{"compound": "WC-type molybdenum mononitride", "system": "ε_[1-100] = +1%, uniaxial", "method": "DFT (r2SCAN)", "density of states within about 0.2 eV of the Fermi level [states/eV per atom]": 0.539, "mean Fermi velocity [10⁵ m/s]": 6.352, "energy relative to the unstrained cell [meV/atom]": 1.619, "uniaxial stress, positive in tension [GPa]": 5.295}
{"compound": "SrTi2SnO6", "space_group": "P4/mmm", "method": "DFT (PBEsol)", "bulk modulus [GPa]": 189}
{"compound": "Ti3InN", "space_group": "Pm-3m", "system": "ε_[110] = +0.75%, uniaxial", "method": "SevenNet-0+D3(BJ) (machine-learned potential)", "lowest optical phonon at the zone centre (negative if imaginary) [cm⁻¹]": 151.1}
{"compound": "TiTaAl6", "space_group": "Cmmm", "method": "PW91", "remark": "doubtful: it includes the strain energy of another functional's geometry", "energy of formation [eV per atom]": -0.36}
{"compound": "ordered W0.5Mo0.5Si2", "space_group": "P2", "system": "under biaxial strain of -1.5% in the (001) plane", "method": "hybrid DFT (HSE06)", "calculated band gap [eV]": 0.48}
{"compound": "BeGeP2", "space_group": "I-42d", "method": "SCAN", "volume [Å³ per atom]": 17.5}
{"compound": "In3GaO6", "space_group": "R3", "system": "+3% biaxial strain in the (0001) plane, other dimensions held", "method": "DFT (PBE)", "calculated smallest direct gap [eV]": 0.845}
{"compound": "ordered Mg0.5Zn0.5Se0.25Te0.75", "space_group": "Pmm2", "method": "DFT (PBE)", "remark": "without LO-TO splitting", "top optical phonon [cm⁻¹]": 277}
{"compound": "NaCa2Nb3O10", "space_group": "P4/mmm", "method": "MACE-MPA-0 (machine-learned potential)", "volume [Å³ per atom]": 14.7}
{"compound": "YInN2", "space_group": "I4_1/amd", "method": "DFT (PBE)", "lattice constant a [Å]": 4.886, "lattice constant c [Å]": 9.368, "density [g/cm³]": 6.883, "mean distance to the nearest neighbour [Å]": 2.329}
{"compound": "Fe3Co3Mg2C2", "space_group": "P4mm", "method": "SevenNet-0 (machine-learned potential)", "volume [Å³ per atom]": 10.9}
{"compound": "KCaCO3F", "space_group": "P-6m2", "system": "under biaxial strain of -2% in the (0001) plane", "method": "DFT (r2SCAN)", "lattice constant a [Å]": 4.984, "lattice constant c [Å]": 4.512, "density [g/cm³]": 2.706, "mean distance to the nearest neighbour [Å]": 1.774, "shortest distance from K to its first shell of neighbours [Å]": 2.760, "longest distance from K to its first shell of neighbours [Å]": 2.878, "expt.": "unstrained KCaCO3F (P-6m2): a = 5.101, c = 4.455 Å (295 K, diffraction)"}